[r2SCAN meta-GGA] ScFeCo2C in P4/mmm: calculated VBM–CBM gap = 0.0 eV
[GW (G0W0@r2SCAN)] LiCaCoF6 in C2/c: calculated VBM–CBM gap = 4.2 eV
[HSE06 hybrid DFT] CsK2CoO2 in I4/mmm: calculated VBM–CBM gap = 2.7 eV
[r2SCAN+rVV10] AuS2O6F2 in P-1: calculated VBM–CBM gap = 1.2 eV
[r2SCAN+U] AgCuFeO4 in C2/m: calculated VBM–CBM gap = 0.3 eV
[HSE06 hybrid DFT] C2H6N6 in P21/c: calculated VBM–CBM gap = 5.3 eV
[r2SCAN meta-GGA] La2YGaO in P4/mmm: calculated VBM–CBM gap = 0.0 eV
[HSE06 hybrid DFT] YTeO4F in C2/m: calculated VBM–CBM gap = 4.8 eV
[r2SCAN meta-GGA] CsRbTcO4 in P21/m: calculated VBM–CBM gap = 0.4 eV
[r2SCAN meta-GGA] Au2Zn3 in Fdd2: calculated VBM–CBM gap = 0.0 eV
[HSE06 hybrid DFT] RbNa7Co2O6 in C2/m: calculated VBM–CBM gap = 2.6 eV
[HSE06 hybrid DFT] K2GaNpO6 in Fm-3m: calculated VBM–CBM gap = 2.7 eV
[HSE06 hybrid DFT] Ag2SbPS4 in Cm: calculated VBM–CBM gap = 1.9 eV
[r2SCAN meta-GGA] Sr2Pt4Zn3Ga in P-4m2: calculated VBM–CBM gap = 0.0 eV
[r2SCAN+rVV10] Hg2Tl6Te3 in P-1: calculated VBM–CBM gap = 0.0 eV
[HSE06 hybrid DFT] EuLuF5 in C2/c: calculated VBM–CBM gap = 3.6 eV
[HSE06 hybrid DFT] FrHgF5 in Imma: calculated VBM–CBM gap = 0.8 eV
[HSE06 hybrid DFT] CaAgSb in F-43m: calculated VBM–CBM gap = 0.6 eV
[HSE06 hybrid DFT] C4H4CdN4O6 in P21/c: calculated VBM–CBM gap = 4.3 eV
[HSE06 hybrid DFT] ZnV2O6 in Pbcn: calculated VBM–CBM gap = 3.5 eV; vs observed: ZnV2O6 (C2/m): band gap 2.09 eV (powder, diffuse reflectance)
[HSE06 hybrid DFT] C20H8Br2O2 in P21/c: calculated VBM–CBM gap = 1.8 eV
[HSE06 hybrid DFT] SrBi2S4 in R-3m: calculated VBM–CBM gap = 1.8 eV
[r2SCAN+rVV10] BaPuCl6 in R-3: calculated VBM–CBM gap = 1.2 eV
[HSE06 hybrid DFT] Sc3Hf3NbN8 in R-3m: calculated VBM–CBM gap = 0.0 eV
[HSE06 hybrid DFT] ZrTa6C3S6 in C2/m: calculated VBM–CBM gap = 0.0 eV
[HSE06 hybrid DFT] hexagonal CoO: calculated VBM–CBM gap = 2.2 eV
[HSE06 hybrid DFT] TlLaTeSe in R3m: calculated VBM–CBM gap = 1.7 eV
[r2SCAN meta-GGA] YNi4Au in F-43m: calculated VBM–CBM gap = 0.0 eV
[HSE06 hybrid DFT] CaTi4Se8 in R-3m: calculated VBM–CBM gap = 0.3 eV
[HSE06 hybrid DFT] KCrP2O5S2 in C2: calculated VBM–CBM gap = 3.8 eV
[HSE06 hybrid DFT] Ca2CeWO6 in R-3: calculated VBM–CBM gap = 1.3 eV
[r2SCAN meta-GGA] Sc4FeAg3 in P4/mmm: calculated VBM–CBM gap = 0.0 eV